compound & space group & case & functional & volume [Å3/atom] & measured \\
\hline
Hf$_{2}$Mo$_{3}$VC$_{6}$ & #156 & - & HSE & 11 & - \\
Zn$_{6}$S$_{3}$SeTe$_{2}$ & #156 & - & HSE & 23 & - \\
RbLi₂F₃ & I4/mmm, no. 139 & - & r²SCAN & 12 & - \\
orthorhombic Cu$_{3}$Ge & - & - & GGA-PBEsol & 12 & - \\
BaCa$_{3}$Sn$_{8}$ & #155 & - & r²SCAN & 33 & - \\
Hg2Mg2Se3Te & P-4m2 & - & WC & 29 & - \\
HfNbMn$_{2}$ & #123 & - & BEEF-vdW & 15 & - \\
Nb$_{5}$Ga & #10 & uniaxial strain ∥ [100]: -1.5% & r2SCAN+D3(BJ) & 17 & - \\
MoPt$_{2}$ & #139 & - & HSE & 15 & MoPt2 (Immm): volume 15.06 Å³/atom (diffraction) \\
LiVN$_{2}$ & #122 & - & r²SCAN & 11 & - \\
RbCdSbCl$_{6}$ & #149 & - & PET-OMat-S+D3(BJ) (machine-learned potential) & 32 & - \\
PtPd$_{2}$Li & #123 & - & r²SCAN & 14 & - \\
InAl$_{2}$P$_{2}$Sb & #44 & - & DFT-LDA & 24 & - \\
V$_{3}$PtN & #47 & - & GGA-PBEsol & 12 & - \\
rock-salt ZnO & Fm-3m & -0.5% uniaxial strain along [111] & vdW-DF-cx & 10 & unstrained ZnO (P63mc): volume 11.90 Å³/atom (293 K, diffraction) \\
Cs2HfCl4Br2 & C2/m & - & vdW-DF3-opt1 & 31 & - \\
Ba$_{4}$B$_{2}$O$_{6}$BrCl & #156 & - & r²SCAN & 21 & - \\
ZrV$_{2}$C$_{2}$ & #166 & - & r²SCAN & 12 & - \\
zinc blende CdSe & - & +2% (110) biaxial strain & AM05 & 29 & unstrained CdSe (P63mc): volume 28.05 Å³/atom (diffraction) \\
NiWTe & #156 & - & DFT-LDA & 16 & - \\
Tl2O2FI & Pmm2 & - & vdW-DF2 & 23 & - \\
KCa2InBr6 & R3 & - & rMS-RPBEl & 38 & - \\
InCu$_{2}$Ga$_{3}$O$_{6}$ & #12 & - & HSE12s & 12 & - \\
SnPbW$_{2}$S$_{8}$ & #1 & - & vdW-DF-C09 & 21 & - \\